{"formula": "beryllium telluride", "sg": "P42/mnm, tetragonal", "case": "+2% uniaxial strain along [110], other dimensions held", "xc": "HISS+SOC", "calculated E_gap [eV]": 2.62, "experiment": "unstrained BeTe (F-43m): band gap = 2.8 eV"}
{"formula": "scandium sesquisulfide", "sg": "C2/m, monoclinic", "xc": "hybrid DFT (HSE06)", "calculated E_gap [eV]": 2.05, "experiment": "Sc2S3 (Fddd): band gap = 2.78 eV"}
{"formula": "LiLa2AuO2Te2", "sg": "P-4m2, tetragonal", "xc": "DFT (PBEsol)", "calculated E_gap [eV]": 1.29}
{"formula": "1T-SnSe2", "sg": "P-3m1", "case": "+4.5% uniaxial strain along [11-20], other dimensions held", "xc": "revM11", "calculated E_gap [eV]": 5.06, "experiment": "unstrained SnSe2 (1T layered hexagonal (trigonal), P-3m1): band gap = 1.0 eV (optical absorption)"}
{"formula": "inverse Heusler Mn2FeGa", "sg": "F-43m, cubic", "xc": "DFT (r2SCAN)", "calculated E_gap [eV]": 0.00}
{"formula": "Na2Hf2O5", "sg": "C2/m, monoclinic", "case": "+0.75% uniaxial strain along [100]", "xc": "DFT (PBEsol)", "calculated E_gap [eV]": 3.52}
{"formula": "ordered ZrAl0.5In0.5", "sg": "I4/mmm, tetragonal", "xc": "hybrid DFT (HSE06)", "calculated E_gap [eV]": 0.00}
{"formula": "RbNa2H3", "sg": "Immm, orthorhombic", "xc": "hybrid DFT (HSE06)", "calculated E_gap [eV]": 4.05}
{"formula": "Hf3Ti2In", "sg": "Cmmm", "xc": "r2SCAN+D3(BJ)", "calculated E_gap [eV]": 0.00}
{"formula": "MgAs2", "sg": "Pna21, orthorhombic", "xc": "hybrid DFT (HSE06)", "calculated E_gap [eV]": 1.81}
{"formula": "ordered Ta0.5Nb0.5Bi", "sg": "Pmm2, orthorhombic", "case": "+1% biaxial strain in the (010) plane", "xc": "hybrid DFT (HSE06)", "calculated E_gap [eV]": 0.00}
{"formula": "Cd5MgSTe5", "sg": "P3m1, trigonal", "xc": "DFT (PBEsol)", "calculated E_gap [eV]": 0.46}